Simulation summary

Formula  Space group  Method  Vibrationally corrected PBEsol equilibrium volume at 300 K [Å³ per atom]  lab value
cubic ZrC  -  PBEsol, at 300 K with vibrations  12.83  volume = 12.98 Å³/atom (298 K, diffraction)
Zr2CN  P4/mmm, #123  PBEsol, at 300 K with vibrations  12.36  -